crystal & symmetry & case & method & remark & result & measured \\
\hline
ilmenite-type MgGeO3 & #148 & +1% strain along the [0001] axis, no transverse cell relaxation & ωB97X & - & theoretical band gap 11.0 eV & unstrained MgGeO3 (Pbca): optical gap = 5.68 eV (polycrystal, 295 K, diffuse reflectance) \\
tetragonal Ti4NbMo3N4 & #107 & - & DFT (PBEsol) & - & volume 12 Å³ per atom & - \\
tetragonal Lu2CrO6 & #121 & - & PET-MAD-S 1.6 (machine-learned potential) & - & volume 13 Å³ per atom & - \\
half-Heusler LiZnAs & #216 & -1% uniaxial strain parallel to [110] & DFT (PBEsol) & - & theoretical Eg^dir 0.663 eV & unstrained LiZnAs (F-43m): band gap = 1.5 eV (direct) \\
SrCd3Ga & I4mm & - & DFT-LDA & doubtful: it includes the strain energy of another functional's geometry & enthalpy of formation -0.3 eV per atom & - \\
orthorhombic NiGa & #63 & - & HSE06 hybrid DFT & - & theoretical band gap 0.0 eV & - \\
hexagonal MnTe & #194 & - & DFT (PBEsol) & not the ground state & density of states within about 0.4 eV of the Fermi energy 1.033 states/eV per atom; spin polarization around the Fermi energy -43.45 %; largest normal-mode wavenumber at the simulation cell's Brillouin-zone center 185.8 cm^-1; largest atomic spin magnetic moment 3.570 μB & ordered moment = 4.62 μB (for Mn, at 2 K, by neutron diffraction, on a single crystal) \\
tetragonal SrNbNO2 & #99 & - & MACE-MPA-0 (machine-learned potential) & doubtful: it relaxed to a cell whose proportions differ from the given one's by over 8% & enthalpy of formation -2.3 eV per atom & - \\
cubic CsTaF3 & #221 & - & r2SCAN+D3(BJ) & doubtful: a missing or small moment may come from starting with too little spin, or none & density of states within about 0.4 eV of the Fermi energy 0.893 states/eV per atom & - \\
monoclinic In4BP3Sb2 & #8 & - & mBEEF & doubtful: it includes the strain energy of another functional's geometry & enthalpy of formation -0.1 eV per atom & - \\
rhombohedral Hf3TaTi6Ir2 & #160 & - & r2SCAN meta-GGA & - & ρ 10.89 g/cm3; average distance from each atom to its closest neighbor 2.713 Å; unit-cell parameter a 5.462 Å; cell parameter along the c axis 24.56 Å; Ta–neighbour distance averaged over the 16 closest atoms 3.137 Å; Hf–neighbour distance averaged over the 16 closest atoms 3.156 Å & - \\
rhombohedral Ti2GeO & #160 & - & HSE12 & - & volume 12 Å³ per atom & - \\
triclinic Cu2GaAlSe2S2 & #1 & - & PET-OMat-S (machine-learned potential) & - & Voigt–Reuss–Hill shear modulus 31.43 GPa; modulus of elasticity (Hill average) 81.95 GPa; largest normal-mode wavenumber at the simulation cell's Brillouin-zone center 408.4 cm^-1; mixing enthalpy with respect to I-4 Cu2GaAlSe4 and I-4 Cu2GaAlS4 4.622 meV/atom; Poisson's ratio (Hill) 0.304; longitudinal sound speed in the polycrystalline material 4.975 km s⁻¹ & - \\
rhombohedral CB4Cl6O & #160 & 3 GPa & r2SCAN+D3(BJ) & - & volume 18 Å³ per atom & CB4Cl6O (R3m) at ambient pressure: volume = 22.69 Å³/atom (292 K, diffraction) \\
rhombohedral Au2LiZn4 & #166 & - & rev-vdW-DF2 & doubtful: it includes the strain energy of another functional's geometry & enthalpy of formation -0.3 eV per atom & - \\
CoCuAl2 & Imm2 & - & HSEsol & - & volume 12 Å³ per atom & - \\
tetragonal ordered Mg0.5Zn0.5S & #141 & - & r2SCAN meta-GGA & - & theoretical band gap 1.5 eV & - \\
Al4NPAs2 & Pm & - & DFT-LDA & doubtful: it includes the strain energy of another functional's geometry & enthalpy of formation -0.6 eV per atom & - \\
orthorhombic Co3Ga2Ge & #65 & - & r2SCAN meta-GGA & - & unit-cell parameter a 4.045 Å; unit cell dimension b 12.15 Å; cell parameter along the c axis 2.858 Å; ρ 9.193 g/cm3; average distance from each atom to its closest neighbor 2.448 Å & - \\
hexagonal NiMoP2 & #194 & - & DFT (PBEsol) & - & phonon-limited basal-plane resistivity at 300 K 20.69 μΩ cm; phonon-induced electrical resistivity in the c direction at 300 K 20.12 μΩ cm; electron-phonon interaction constant lambda 0.258; electron mean free path at 300 K 10.93 nm & - \\
tetragonal Sc2HfCu & #123 & - & OFR2 & - & enthalpy of formation -0.1 eV per atom & - \\
orthorhombic Mg2Cd2SeTe3 & #42 & - & optPBE-vdW & - & harmonic average of the effective mass of holes over crystal directions 0.312 m_e; Voigt–Reuss–Hill shear modulus 12.99 GPa; modulus of elasticity (Hill average) 34.89 GPa; Poisson's ratio (Hill) 0.343; longitudinal sound speed in the polycrystalline material 3.460 km s⁻¹ & - \\
tetragonal HfPd2Cu & #139 & - & DFT (PBEsol) & - & density of states within about 0.2 eV of the Fermi energy 0.365 states/eV per atom; ⟨vF⟩ 5.475 10⁵ m/s; Voigt–Reuss–Hill shear modulus 72.81 GPa; modulus of elasticity (Hill average) 193.4 GPa; c11 239.0 GPa; c12 167.6 GPa & - \\
SrLaRu2Sn2 & P4mm & - & r2SCAN+SOC & - & volume 26 Å³ per atom & - \\